| formula | space group | system | theory | remark | result | experimental value |
|---|---|---|---|---|---|---|
| Cd4SSeTe2 | Pm | - | PET-MAD-S 1.6 (machine-learned potential) | - | shear modulus (Hill average) 12.90 GPa; Young's modulus (Hill average) 35.25 GPa | - |
| ordered W0.125Mo0.875 | P2/m | biaxially strained by +2.4% in the (100) plane | EAM (force field) | - | volume 16.1 Å³/atom | - |
| AlTi | Cmmm | same cell size and shape as MoAl | rev-vdW-DF2 | without LO-TO splitting | highest zone-center phonon 375 cm-1 | - |
| Ag4PSbSr | R3m | biaxially strained by -3% in the (0001) plane | PBEsol | - | lattice constant a 4.413 Å; lattice constant c 25.07 Å; density 7.915 g/cm³; mean distance to the nearest neighbour 2.703 Å; shortest distance from Sr to its first shell of neighbours 3.125 Å; longest distance from Sr to its first shell of neighbours 3.956 Å | - |
| ordered MoS1.5Se0.5 | - | ultrathin sheet, +1% in-plane biaxial strain | PBEsol | doubtful | electron affinity 3.99 eV | - |
| Ni2PbV | Fm-3m | - | PBE | - | formation energy 0.21 eV/atom | - |
| Ga4In4SSe7 | P3m1 | at p = 4 GPa | LDA | - | volume 23.0 Å³/atom | - |
| H3O9P3Sc2 | P6_3/m | - | r²SCAN+rVV10 | - | volume 13.1 Å³/atom | volume 13.52 Å³/atom (293 K, diffraction) |